DFT results

| Crystal | Space group | System | Functional | Remark | Result | measured |
|---|---|---|---|---|---|---|
| TiCrAs2 | P-3m1 | - | LDA | - | net magnetic moment μ 0.00 Bohr magnetons per atom | - |
| cubic perovskite CdCsCl3 | - | - | LAK | - | calculated E_gap 2.85 eV | CdCsCl3 (P63/mmc): optical gap 4.75 eV (optical absorption) |
| AlY2N3 | Immm | biaxially strained by +2.4% in the (010) plane | r2SCAN | without LO-TO splitting | highest Γ-point phonon frequency 558 cm^-1 | - |
| In2Ga2AsSbP2 | Pm | - | r2SCAN | - | cell volume per atom 25.6 Å³ per atom | - |